Computed values

PBEsol predicts that CaNi4B (P6/mmm) has a cell volume per atom of 12.0 Å^3/atom. In the lab, it shows a volume of 12.68 Å³/atom (diffraction).
HSE06 gives monoclinic Zn$_{2}$Si$_{2}$As$_{3}$P (C2, #5) a cell volume per atom of 21.0 Å^3/atom.
r²SCAN+rVV10 predicts that cubic LiMgPtSb (F$\bar{4}$3m, #216) has a cell volume per atom of 16.8 Å^3/atom.
r²SCANh gives triclinic Hg$_{3}$Cd$_{8}$CrTe$_{12}$ (P1, #1) a cell volume per atom of 34.7 Å^3/atom.
r2SCAN gives rhombohedral Sr$_{6}$Ga$_{5}$N (R$\bar{3}$c, #167) a cell volume per atom of 27.6 Å^3/atom.
r2SCAN gives TaWB (Cm) a cell volume per atom of 12.9 Å^3/atom.
r2SCAN predicts that Sr2Sb2O7 (Imma) has a cell volume per atom of 13.6 Å^3/atom.
r2SCAN predicts that hexagonal diamond Si has a cell volume per atom of 20.1 Å^3/atom. In the lab, Si (Fd-3m) shows a volume of 20.02 Å³/atom (300 K, diffraction).
r2SCAN predicts that tetragonal Th$_{2}$Ru (I4/mcm, #140) has a cell volume per atom of 25.5 Å^3/atom.
B3LYP predicts that triclinic La$_{16}$Bi$_{16}$O$_{47}$S (P1, #1) has a cell volume per atom of 20.4 Å^3/atom.
r²SCAN+rVV10 predicts that orthorhombic Sc$_{6}$CoCu$_{5}$ (Immm, #71) has a cell volume per atom of 16.6 Å^3/atom.
r2SCAN predicts that orthorhombic Zr$_{2}$CdTl (Cmmm, #65) has a cell volume per atom of 21.9 Å^3/atom.
r2SCAN gives monoclinic Ag$_{11}$CrV$_{12}$F$_{72}$ (C2/m, #12) a cell volume per atom of 15.0 Å^3/atom.
B3LYP predicts that tetragonal perovskite PbTiO$_{3}$ has a cell volume per atom of 14.4 Å^3/atom. Experimentally, it has a volume of 12.63 Å³/atom (diffraction).
r2SCAN gives orthorhombic Ca$_{2}$Pt$_{4}$Al$_{3}$ (Cmce, #64) a cell volume per atom of 17.8 Å^3/atom.
r²SCAN+rVV10 predicts that tetragonal AgHg$_{2}$GaS$_{4}$ (I$\bar{4}$, #82) (ISPIN = 1) has a cell volume per atom of 23.3 Å^3/atom.
r2SCAN predicts that trigonal Y$_{3}$Sb$_{2}$S (P$\bar{3}$m1, #164) has a cell volume per atom of 26.9 Å^3/atom.
r2SCAN gives cubic Ni$_{7}$O$_{8}$ (Fm$\bar{3}$m, #225) a cell volume per atom of 9.4 Å^3/atom.
r²SCAN+rVV10 predicts that GaNaTe2 (No. 140) has a cell volume per atom of 28.3 Å^3/atom.
r2SCAN gives Sr8Mn3N8 (C2/m) a cell volume per atom of 19.2 Å^3/atom.
r2SCAN gives triclinic W$_{11}$Al$_{4}$ (P$\bar{1}$, #2) a cell volume per atom of 15.6 Å^3/atom.
r²SCAN+rVV10 gives cubic Pd$_{3}$Bi$_{2}$S$_{2}$ (I2$_{1}$3, #199) a cell volume per atom of 20.7 Å^3/atom.
r²SCAN+rVV10 predicts that hexagonal Sc$_{2}$Co$_{3}$Si (P6$_{3}$/mmc, #194) has a cell volume per atom of 13.7 Å^3/atom. Measurements on it find a volume of 13.96 Å³/atom (diffraction).
HSE06+D3 gives orthorhombic CdIn$_{4}$Sb$_{4}$Se (Imm2, #44) a cell volume per atom of 32.3 Å^3/atom.
r²SCAN+rVV10 gives CdIn2Se4 (P-42m) a cell volume per atom of 28.6 Å^3/atom.
r2SCAN gives PrAu9Zn3 (C2/m) a cell volume per atom of 18.0 Å^3/atom.
r2SCAN predicts that FeSn4 (P4/mmm) (no spin) has a cell volume per atom of 22.7 Å^3/atom.
r2SCAN predicts that cubic KPd$_{3}$O$_{4}$ (Pm$\bar{3}$n, #223) has a cell volume per atom of 12.1 Å^3/atom.
r2SCAN gives La3Al5O12 (Ia-3d) a cell volume per atom of 11.9 Å^3/atom.
r2SCAN gives tetragonal Pt$_{3}$Be$_{2}$Zn (P4/mmm, #123) a cell volume per atom of 12.3 Å^3/atom.
r²SCAN+rVV10 predicts that InAsS4 (I-4) has a cell volume per atom of 25.3 Å^3/atom.
r2SCAN gives orthorhombic Pd$_{3}$Se$_{4}$ (Cmcm, #63) a cell volume per atom of 24.9 Å^3/atom.